DFT results

Task: estimate the DFT-PBE result for hexagonal Y₂Ni₁₂As₇ [P6̄, No. 174].
Answer: ΔEf -0.54 eV atom⁻¹

Q: What does DFT-PBEsol give for delta′-NbN [P63/mmc]?
A: The lattice parameter a is 2.957 Å, the c lattice constant is 5.506 Å, the theoretical density is 8.515 g/cm^3, the average nearest-neighbor distance ⟨dNN⟩ is 2.193 Å, the shortest Nb nearest-neighbour distance is 2.193 Å and the maximum distance from Nb to its first-shell neighbors is 2.193 Å.
In experiments on it, a = 2.968, c = 5.535 Å (δ', anti-NiAs type, nominal formula, NbNx). In experiments on NbN (fcc, Fm-3m), the density is 8.4 g/cm³ (298 K).

Q: What does DFT (LDA) give for monoclinic IrCuAs₂I₂ [P2₁/c, No. 14] (4 GPa)?
A: The volume is 19.9 Å³ per atom.

Task: estimate the PET-OMAD-S (machine-learned potential) result for orthorhombic ZrNb₃Si₄ [Pmm2, No. 25].
Answer: softest optical mode frequency at q = 0 (negative if unstable) 69.02 cm⁻¹

Task: estimate the PET-OMAD-S (machine-learned potential) result for trigonal BiTaPI [P3m1, No. 156] (remark: doubtful: it includes the strain energy of another functional's geometry).
Answer: ΔEf 0.12 eV atom⁻¹

Task: estimate the SevenNet-0 (machine-learned potential) result for trigonal Ga₃PAs₂ [P3m1, No. 156] ((0001)-plane biaxial strain: +0.75%).
Answer: energy relative to the unstrained structure 0.933 meV per atom and half-trace of the in-plane stress tensor (compression negative) 0.871 GPa

Q: What does DFT-PBE give for cubic W₆Mn₆C [Fd3̄m, No. 227]?
A: The maximum local spin moment is 0.000 μB.

Q: What does DFT-PBEsol give for a sheet of Bi₅SbTe₉ (+0.5% in-plane biaxial strain)?
A: The average nearest-neighbor distance ⟨dNN⟩ is 3.059 Å, the thickness excluding van der Waals radii is 7.488 Å, the shortest Sb nearest-neighbour distance is 2.958 Å and the maximum distance from Sb to its first-shell neighbors is 3.188 Å.

Q: What does HSE06@PBE give for rhombohedral AgNaBr₂ [R3̄m, No. 166] (lattice parameters set to AgNaCl₂ values)?
A: The calculated lowest direct bandgap is 4.026 eV.

Task: estimate the PET-OMat-S (machine-learned potential) result for monoclinic FeSbTe₄ [P2/m, No. 10] (remark: doubtful: it includes the strain energy of another functional's geometry).
Answer: ΔEf -0.05 eV atom⁻¹

Q: What does SevenNet-l3i5 (machine-learned potential) give for orthorhombic SiGeN₂F₂ [Cmmm, No. 65] (remark: doubtful: it includes the strain energy of another functional's geometry)?
A: The ΔEf is -1.10 eV atom⁻¹.

Task: estimate the DFT-r2SCAN result for a sheet of Al₄TeSe₂S.
Answer: average nearest-neighbor distance ⟨dNN⟩ 2.431 Å, thickness excluding van der Waals radii 5.075 Å, lattice parameter a 3.801 Å, b-axis lattice constant 6.556 Å and average Al-site bond length (4 nearest neighbors) 2.500 Å

Q: What does DFT-PBE give for tetragonal Ni₂GeSi [P4/mmm, No. 123]?
A: The volume is 12.7 Å³ per atom.

Task: estimate the DFT-PBEsol result for monoclinic In₆P₅As [Pm, No. 6] ((001)-plane biaxial strain: +1%).
Answer: volume 26.2 Å³ per atom

Task: estimate the PET-OMAD-S (machine-learned potential) result for monoclinic HfZrN₂ [C2/m, No. 12] (uniaxially strained by +2% along [100]).
Answer: volume 11.7 Å³ per atom

Q: What does MACE-MPA-0 (machine-learned potential) give for rhombohedral InAlS₃ [R3̄c, No. 167]?
A: The volume is 19.7 Å³ per atom.

Task: estimate the DFT-PBEsol result for monoclinic W₃MoSi₈ [C2/m, No. 12].
Answer: volume 13.4 Å³ per atom

Q: What does PET-MAD-S 1.6 (machine-learned potential) give for Ag2ZnSnS4 [I-42m] (-1.5% biaxial strain in the (110) plane)?
A: The energy relative to the unstrained structure is 3.075 meV per atom and the half-trace of the in-plane stress tensor (compression negative) is -1.438 GPa.

Task: estimate the rev-vdW-DF2 result for 2H-MoTe₂ (uniaxially strained by -1% along [112̄0]) (remark: without LO-TO splitting).
Answer: maximum zone-center phonon frequency (no LO-TO splitting) 285 cm⁻¹
When unstrained MoTe2 (P63/mmc) is measured, the highest zone-centre phonon is 290 cm⁻¹ (micro-Raman).

Q: What does PET-OMat-S (machine-learned potential) give for ZnCo6P4 [P-6m2]?
A: The elastic stiffness constant C44 is 74.99 GPa, the isotropic Poisson ratio (VRH) is 0.319, the isotropic aggregate VP is 6.545 km s⁻¹, the isotropic aggregate VS is 3.374 km s⁻¹ and the ΘD (elastic) is 501.7 K.

Q: What does r2SCAN+D4 give for rhombohedral CuGaO₂ [R3m, No. 160]?
A: The electronic DOS in a window of about ±0.2 eV centered on the Fermi energy is 0.363 states/eV per atom and the average Fermi velocity is 1.707 10⁵ m/s.

Task: estimate the DFT-r2SCAN result for hexagonal Mg₂ZnO₃ [P6₃mc, No. 186].
Answer: calculated lowest direct bandgap 2.634 eV

Q: What does DFT-PBEsol give for monoclinic Ti₂HfO₅ [Cm, No. 8] ((001)-plane biaxial strain: +2.4%)?
A: The lattice parameter a is 10.04 Å, the b-axis lattice constant is 4.048 Å, the c lattice constant is 9.373 Å, the theoretical density is 6.179 g/cm^3, the average nearest-neighbor distance ⟨dNN⟩ is 1.996 Å and the shortest O nearest-neighbour distance is 1.874 Å.

Task: estimate the SevenNet-0 (machine-learned potential) result for rhombohedral Li₂HfWO₆ [R3, No. 146] (+3% shear deformation between [0001] and [11̄00]).
Answer: energy relative to the unstrained structure 2.628 meV per atom and τ_shear 2.503 GPa

Task: estimate the DFT-PBEsol result for orthorhombic HfSnO₄ [Pnc2, No. 30].
Answer: volume 12.0 Å³ per atom

Q: What does DFT-PBEsol give for 15R-ZnS [R3m, No. 160] (initially R3m, polymorph 2)?
A: The theoretical density is 4.205 g/cm^3, the average nearest-neighbor distance ⟨dNN⟩ is 2.320 Å, the lattice parameter a is 3.787 Å, the c lattice constant is 46.48 Å and the shortest Zn–X distance (X any atom) is 2.319 Å.
In the lab, it shows a = 3.82, c = 46.8 Å (15R, hexagonal axes). In the lab, ZnS (phase not stated) shows a density of 4 g/cm³.

Task: estimate the DFT-PBEsol result for rhombohedral AgNO₃ [R3c, No. 161] (uniaxially strained by +2% along [0001]).
Answer: volume 12.8 Å³ per atom
In experiments on unstrained AgNO3 (Pbca), the volume is 12.97 Å³/atom (diffraction).

Task: estimate the GFN1-xTB (tight binding) result for 4H-SiC (10 GPa) (remark: without LO-TO splitting).
Answer: maximum zone-center phonon frequency (no LO-TO splitting) 809 cm⁻¹
Experimentally, SiC (3-layer polytype, F-43m) at ambient pressure has a highest zone-centre phonon of 795 cm⁻¹ (Raman).

Q: What does DFT-r2SCAN give for monoclinic LaScBr₄Cl₂ [Pm, No. 6] (uniaxially strained by -1.5% along [001]) (remark: doubtful: the cell may not be fully relaxed)?
A: The maximum distance from La to its first-shell neighbors is 3.470 Å and the avg. transverse strain εT is -0.718 %.

Task: estimate the DFT-r2SCAN result for WO3 [Pm-3m] (-3% uniaxial strain along [110], other dimensions held) (remark: without LO-TO splitting).
Answer: maximum zone-center phonon frequency (no LO-TO splitting) 676 cm⁻¹

Task: estimate the HSE06@PBE result for orthorhombic LiGaAsCl [I2₁2₁2₁, No. 24] ((010)-plane biaxial strain: +2%).
Answer: calculated lowest direct bandgap 1.914 eV

Task: estimate the PBEsol+D3(BJ) result for orthorhombic AuCuSb [Pmm2, No. 25] (-1.5% biaxial strain parallel to (001), zero out-of-plane strain).
Answer: electronic DOS in a window of about ±0.2 eV centered on the Fermi energy 0.354 states/eV per atom